First-principles data

In experiments on NbSe2 (P63/mmc), the volume is 21.44 Å³/atom (diffraction). According to PBE+D3(BJ), NbSe2 (space group P63/mmc) has a volume of 20.6 Å³ per atom.
According to PBE+U, orthorhombic Sr2Lu2MnO6 (space group Cmce) has an energy of formation of -3.07 eV per atom.